Sn2Si5Ge7 in Imm2, Imm2 order with 48% unlike pairs
functional: DFT-r2SCAN
formation enthalpy: 0.05 eV/atom

ScVInC in P-6m2
functional: DFT-PBE
remark: doubtful: it includes the strain energy of another functional's geometry
formation enthalpy: -0.45 eV/atom

MoFePtNi in P4mm
functional: PET-OMat-S (machine-learned potential)
formation enthalpy: -0.11 eV/atom

HfTa3Si4 in Pmm2
functional: DFT-PBE
formation enthalpy: -0.29 eV/atom

Hf3Si3N8 in Pm
functional: DFT-PBE
remark: doubtful: it includes the strain energy of another functional's geometry
formation enthalpy: -1.06 eV/atom

TaSbO5 in Amm2
functional: DFT (LDA)
remark: doubtful: it includes the strain energy of another functional's geometry
formation enthalpy: -2.38 eV/atom

InAu3Se2 in Pmma
functional: DFT-PBEsol
formation enthalpy: 0.08 eV/atom

NaLaZr2O6 in P4/mmm
functional: DFT-r2SCAN
formation enthalpy: -3.43 eV/atom

AuCuCd2Si2 in F222
functional: vdW-DF
formation enthalpy: 0.25 eV/atom

NaAuSe in P4/nmm
functional: r2SCAN+rVV10
formation enthalpy: -0.52 eV/atom

Fe4Pt in I4/mmm
functional: DFT-PBEsol
formation enthalpy: -0.03 eV/atom

HoOs2Ge2 in I4/mmm
functional: DFT-PBEsol
formation enthalpy: -0.36 eV/atom

CoPtNi2 in Cmmm
functional: PET-OMat-S (machine-learned potential)
formation enthalpy: -0.03 eV/atom

kesterite-type Cu2ZnSnS4
functional: DFT-PBEsol
formation enthalpy: -0.49 eV/atom
experimental value: formation enthalpy -467.6 kJ/mol

Sc4GaN5 in C2/m
functional: DFT-r2SCAN
remark: doubtful: it includes the strain energy of another functional's geometry
formation enthalpy: -1.77 eV/atom

FeCo2Ni3 in P4mm
functional: DFT-r2SCAN
remark: doubtful: it includes the strain energy of another functional's geometry
formation enthalpy: -0.02 eV/atom

In3PAsSb in P3m1
functional: DFT (LDA)
formation enthalpy: -0.14 eV/atom

SnGe2Sb2Te6 in R3m
functional: r2SCAN+rVV10
formation enthalpy: -0.10 eV/atom

NaBeAs in P6_3/mmc, started as P63mc
functional: PET-MAD-S 1.6 (machine-learned potential)
formation enthalpy: -0.54 eV/atom

Cd3SSeTe in Cc
functional: PET-OMAD-S+D3(BJ) (machine-learned potential)
formation enthalpy: -0.46 eV/atom

Co2Ni3Si10 in Immm
functional: SevenNet-l3i5 (machine-learned potential)
formation enthalpy: -0.43 eV/atom

rhombohedral GeSe in R3m
functional: r2SCAN+rVV10
remark: doubtful: it includes the strain energy of another functional's geometry
formation enthalpy: -0.19 eV/atom
experimental value: GeSe (Pnma): formation enthalpy -0.26066 eV/atom (298.15 K)

high-temperature hexagonal CsCuCl3 in P63/mmc
functional: PBEsol+D3(BJ)
remark: doubtful: it includes the strain energy of another functional's geometry
formation enthalpy: -1.21 eV/atom

ScAgO3 in Pm-3m
functional: LAK
remark: doubtful: it includes the strain energy of another functional's geometry
formation enthalpy: -0.91 eV/atom

W2PtReS8 in P3m1
functional: rVV10
formation enthalpy: -0.49 eV/atom

Fe3CoPd2 in P3m1
functional: BLYP
remark: doubtful: it includes the strain energy of another functional's geometry
formation enthalpy: 0.12 eV/atom

Al2SeS in R3m
functional: DFT (LDA)
formation enthalpy: -0.81 eV/atom

NbZr2SiO8 in I-4
functional: DFT-PBEsol
formation enthalpy: -3.10 eV/atom

Sc4InAl2N7 in R3m
functional: PET-OMat-S (machine-learned potential)
formation enthalpy: -1.37 eV/atom

Al2O2Se in I4/mmm
functional: WC
remark: doubtful: it includes the strain energy of another functional's geometry
formation enthalpy: -1.94 eV/atom

ScAlN2 in P3m1
functional: revPBE
remark: doubtful: it includes the strain energy of another functional's geometry
formation enthalpy: -1.33 eV/atom

ZrTe in P-6m2
functional: DFT (LDA)
formation enthalpy: -1.04 eV/atom